C2H6ONCl (P21/m): calculated and measured properties

Volume
- calculated, r²SCAN+rVV10: 9.69 Å³/atom
- lab: 10.42 Å³/atom (298 K, diffraction)